DFT results

According to DFT-PBEsol, ordered AlP0.5As0.5 (R3m) has a minimum optical phonon frequency ω_min at the Γ point (imaginary modes negative) of 85.95 cm-1.

According to HSE06@PBE, orthorhombic ZnGeN2 (Pna21) has a calculated lowest direct bandgap of 3.266 eV. Measurements on it find a band gap of 3.4 eV (direct).

According to DFT-PBEsol, ordered Sn0.5Ge0.25Si0.25O2 (I-4) (-0.75% biaxial strain in the (100) plane) has a CBM effective mass of 0.21 m₀.

According to DFT-r2SCAN, PtAgCu2 (R-3m) (remark: doubtful: it includes the strain energy of another functional's geometry) has an E_f of -0.02 eV/atom.

At the SevenNet-l3i5 (machine-learned potential) level, ScLuTi2O6 (P-3m1) (+2.4% biaxial strain in the (10-10) plane) shows a volume of 12.3 Å^3/atom.

At the PET-OMat-S (machine-learned potential) level, ordered GeSe0.4Te0.6 (R-3m) shows a volume of 25.3 Å^3/atom.

At the DFT-PBEsol level, AuScSn2O6 (Pmm2) (at 5 GPa) shows a CBM effective mass of 0.30 m₀.

According to PBE+D3(BJ), ordered InAs0.5P0.5 (P21/m) (remark: doubtful: it includes the strain energy of another functional's geometry) has an E_f of -0.06 eV/atom.

At the GW (G₀W₀@PBEsol) level, ordered Hf0.5Zr0.5O2 (Pmmn) shows a calculated VBM–CBM gap of 5.93 eV.

According to DFT (LDA), ordered Na0.5Li1.5S (Fd-3m) has a calculated VBM–CBM gap of 3.19 eV.

At the SCAN level, bütschliite K2CaC2O6 (-1.5% biaxial strain in the (0001) plane, other dimensions held) shows a CBM effective mass of 0.81 m₀.

At the PBE+D3(BJ) level, ordered In0.75Ga0.25Se0.75S0.25 (P3m1) shows a lattice parameter a of 3.929 angstrom, a c lattice constant of 16.34 angstrom, a theoretical density of 5.193 g cm⁻³, an average nearest-neighbor distance ⟨d_NN⟩ of 2.585 angstrom, a distance from indium to the closest atom in its first coordination shell of 2.545 angstrom and a longest In bond length in the first coordination shell of 2.786 angstrom.

At the DFT-PBE level, ZrSiC2 (P3m1) (remark: doubtful: it includes the strain energy of another functional's geometry) shows an E_f of -0.08 eV/atom.

According to DFT (LDA), niobium monohydride (NbH) (I4/mmm) (-1.5% biaxial strain in the (001) plane) has an electronic DOS in a window of about ±0.2 eV centered on the Fermi energy of 0.562 states/eV per atom and a Fermi-surface average of v_F of 4.639 10⁵ m/s.

At the DFT-PBEsol level, SrSc2HfO6 (Imm2) (+1.5% biaxial strain in the (001) plane) shows a directionally averaged hole effective mass (harmonic mean) of 1.254 m₀, an energy relative to the unstrained structure of 3.727 meV per atom and a ⟨σ_∥⟩ (tension positive) of 3.145 GPa.

At the B3LYP level, ordered In0.5Ga0.5As (P3m1) (remark: doubtful: the run may have ended in a false, metastable or unconverged electronic or spin state) shows a calculated lowest direct bandgap of 0.559 eV. As measured, In0.5Ga0.5As (alloy, F-43m) has a band gap of 0.72 eV (polycrystal, 300 K, direct, n = 5e16 to 2.5e18 cm-3, photoconductivity).

At the DFT-PBE level, Hf2ZrV (Imm2) (-0.5% biaxial strain in the (001) plane) shows a lattice parameter a of 3.364 angstrom, a lattice parameter b of 9.794 angstrom, a c lattice constant of 4.972 angstrom, a theoretical density of 10.12 g cm⁻³, an average nearest-neighbor distance ⟨d_NN⟩ of 2.801 angstrom and a distance from hafnium to the closest atom in its first coordination shell of 2.783 angstrom.

At the DFT-PBE level, Mn3PdCu2Al6 (P2/m) (at 4.5 GPa) shows a lattice parameter a of 7.273 angstrom, a lattice parameter b of 2.789 angstrom, a c lattice constant of 8.328 angstrom, a theoretical density of 5.959 g cm⁻³, an average nearest-neighbor distance ⟨d_NN⟩ of 2.562 angstrom and a Pd-site bond length averaged over the 12 nearest neighbours of 2.684 angstrom.

At the DFT (LDA) level, NaSn2As2 (R-3m) (at 3 GPa) shows an electronic DOS in a window of about ±0.2 eV centered on the Fermi energy of 0.318 states/eV per atom.

At the rSCAN level, silver indium ditelluride (AgInTe2) (R3m) shows an electronic DOS in a window of about ±0.2 eV centered on the Fermi energy of 0.150 states/eV per atom.

According to DFT-PBEsol, beta-YPS (+1.5% biaxial strain in the (001) plane) has an energy relative to the unstrained structure of 3.586 meV per atom and a ⟨σ_∥⟩ (tension positive) of 2.986 GPa.

According to GFN1-xTB (tight binding), α-titanium (+2.4% biaxial strain in the (0001) plane, other dimensions held) has a minimum optical phonon frequency ω_min at the Γ point (imaginary modes negative) of 149.9 cm-1.

At the SevenNet-0 (machine-learned potential) level, ordered Hf0.5Zr0.5WN (P4mm) (remark: doubtful: it relaxed to a cell whose proportions differ from the given one's by over 8%; without LO-TO splitting) shows a highest phonon wavenumber at q = 0 (without LO–TO splitting) of 474 cm-1.

At the rigid-ion Morse (force field) level, MgO (P42/mnm) shows a volume of 12.6 Å^3/atom. Measurements on MgO (Fm-3m) find a volume of 9.44 Å³/atom (diffraction).

At the PET-OMat-S (machine-learned potential) level, wurtzite gallium monophosphide shows a C44 of 39.48 GPa.

At the PBE+D3(BJ) level, HfSSe (P3m1) (+4.5% shear strain between [0001] and [1-100]) shows a calculated VBM–CBM gap of 0.48 eV.

According to DFT-r2SCAN, Cd5ZnS3Se3 (P3m1) (-0.5% biaxial strain in the (0001) plane) has a lattice parameter a of 4.163 angstrom, a c lattice constant of 20.77 angstrom, a theoretical density of 5.116 g cm⁻³, an average nearest-neighbor distance ⟨d_NN⟩ of 2.527 angstrom, a distance from cadmium to the closest atom in its first coordination shell of 2.535 angstrom and a longest Cd bond length in the first coordination shell of 2.650 angstrom.

According to DFT (LDA), NbWTe4 (P-6m2) has an electronic DOS in a window of about ±0.2 eV centered on the Fermi energy of 0.579 states/eV per atom.

According to GW (G₀W₀@PBE), cubic strontium titanium trioxide (Pm-3m) (+0.8% biaxial strain in the (001) plane) has a calculated lowest direct bandgap of 3.520 eV. In experiments on unstrained SrTiO3 (perovskite, Pm-3m), the smallest direct gap is 3.75 eV (ellipsometry).

At the PET-OMAD-S (machine-learned potential) level, AlGaP2 (R3m) shows a volume of 20.3 Å^3/atom.

At the DFT-PBE level, Al2AgCu (P-6m2) (on the lattice of Co2AgCu) shows an electronic DOS in a window of about ±0.2 eV centered on the Fermi energy of 0.312 states/eV per atom and a Fermi-surface average of v_F of 8.313 10⁵ m/s.

At the DFT-PBEsol level, Pt3NiSi4 (Pm) (+2% biaxial strain in the (001) plane, other dimensions held) shows an electronic DOS in a window of about ±0.2 eV centered on the Fermi energy of 0.264 states/eV per atom, an energy relative to the unstrained structure of 14.34 meV per atom and a ⟨σ_∥⟩ (tension positive) of 7.765 GPa.